Computed values

Formula & Space group & System & Theory & Remark & Result & observed \\
\hline
VW2 & Fmmm & -1.6% biaxial strain in the (001) plane & PBEsol & - & lattice parameter a 3.049 Å; cell parameter along the b axis 4.358 Å; c-axis length 13.18 Å; density ρ 15.87 g cm⁻³; avg. NN distance r$_{NN}$ 2.641 Å; shortest W–neighbor distance in the first coordination shell 2.641 Å & - \\
BC8 Sn & - & [001] axis strained uniaxially by +1% & PBEsol & - & N(E) within ~0.2 eV of E$_F$ 0.302 states/eV per atom; strain energy per atom 0.478 meV/atom; axial stress under uniaxial loading (tensile positive) 0.474 GPa & - \\
monoclinic AlGaO$_3$ & Cm, #8 & - & HSEsol & - & theoretical bandgap 4.7 eV & AlGaO3 (alloy, R-3c): band gap 6.45 eV (film, XPS energy-loss onset) \\
monoclinic GaInN$_2$ & Cm, #8 & [100] axis strained uniaxially by +3% & PBE & - & V/N 14 Å^3/atom & - \\
orthorhombic C$_3$N$_3$Ta$_5$Ti & Imm2, #44 & - & PET-OMat-S (machine-learned potential) & without LO-TO splitting & top zone-centre optical mode 758 1/cm & - \\
monoclinic Al$_4$As$_3$In$_2$Sb$_3$ & Cm, #8 & - & PBEsol & - & CBM effective mass 0.06 m0 & - \\
orthorhombic AlInO$_3$ & Imma, #74 & - & LAK & doubtful: it includes the strain energy of another functional's geometry & ΔH$_f$ -2.6 eV per atom & - \\
hexagonal Be$_5$Sc & P6/mmm, #191 & - & PET-OMAD-S (machine-learned potential) & - & G$_{Hill}$ 97.07 GPa; Young's modulus (Voigt–Reuss–Hill average) 220.9 GPa; elastic stiffness c11 199.5 GPa; elastic stiffness c12 57.13 GPa; elastic stiffness c13 39.50 GPa; elastic stiffness c33 244.8 GPa & - \\
trigonal AlF$_6$LiZn & P312, #149 & - & PBE & - & V/N 11 Å^3/atom & - \\
Sc3InN4 & C2/m & C2/m order with 42% unlike pairs & PET-MAD-S 1.6 (machine-learned potential) & - & V/N 12 Å^3/atom & - \\
rock-salt SiC & Fm-3m & +1% biaxial strain in the (001) plane & PBEsol & - & density ρ 4.002 g cm⁻³; avg. NN distance r$_{NN}$ 2.002 Å; shortest C–neighbor distance in the first coordination shell 2.002 Å; longest C bond length in the first coordination shell 2.039 Å; (001) out-of-plane strain -0.839 % & unstrained SiC (6H, P63mc): density 3210 kg/m³ (300 K) \\
monoclinic Ge$_5$Si$_5$Sn$_2$ & Pm, #6 & - & GFN1-xTB (tight binding) & - & lowest zone-center optical phonon frequency (negative if imaginary) -35.48 1/cm & - \\
trigonal Cd$_5$S$_3$Se$_3$Zn & P3m1, #156 & - & PBE & doubtful: it includes the strain energy of another functional's geometry & ΔH$_f$ -0.6 eV per atom & - \\
HfSe2 & - & sheet & LDA & - & EA 5.2 eV & - \\
monoclinic HfO$_8$Zr$_3$ & Pm, #6 & ε$_{biax}$ = +2.4% in the (001) plane & HSE06@PBE & - & theoretical lowest direct band-gap energy E$_{dir}$ 6.307 eV & - \\
MoSSe & - & sheet, +1% biaxial strain in its plane & PBEsol & - & strain energy per atom 2.616 meV/atom; mean in-plane 2D stress (positive = tensile) 1.525 N/m & - \\
Zn5STe4 & I4/mmm & - & PBE & doubtful & density ρ 5.936 g cm⁻³; c-axis length 31.82 Å & - \\
Heusler AlRu$_2$Ta & Fm$\bar{3}$m, #225 & - & WC & without LO-TO splitting & top zone-centre optical mode 306 1/cm & - \\
monoclinic Bi$_2$Ge$_2$SeTe$_4$ & Cm, #8 & ε$_{biax}$ = +1% in the (001) plane & rev-vdW-DF2 & doubtful: the k-points may have missed a band edge, or a crossing of bands & theoretical bandgap 0.3 eV & - \\
elpasolite AgBiCl$_6$Cs$_2$ & - & - & PBEsol & without LO-TO splitting & top zone-centre optical mode 273 1/cm & highest zone-centre phonon 280 cm⁻¹ (single crystal, Raman spectroscopy at 532 nm) \\
trigonal Fe$_3$GeMn$_6$Si$_2$ & P$\bar{3}$m1, #164 & ε$_{biax}$ = -0.75% in the (0001) plane & LAK & - & total magnetic moment per atom 2.0 μB/atom & - \\
tetragonal Au$_2$Ba$_3$O$_6$ & I4/mmm, #139 & - & HSEsol & - & theoretical bandgap 0.0 eV & - \\
monoclinic MoSe$_3$Te$_5$W$_3$ & Pm, #6 & - & r²SCAN+rVV10 & - & theoretical bandgap 0.0 eV & - \\
tetragonal CdIn$_2$O$_4$Sn & P4mm, #99 & - & r2SCAN & - & theoretical bandgap 0.3 eV & - \\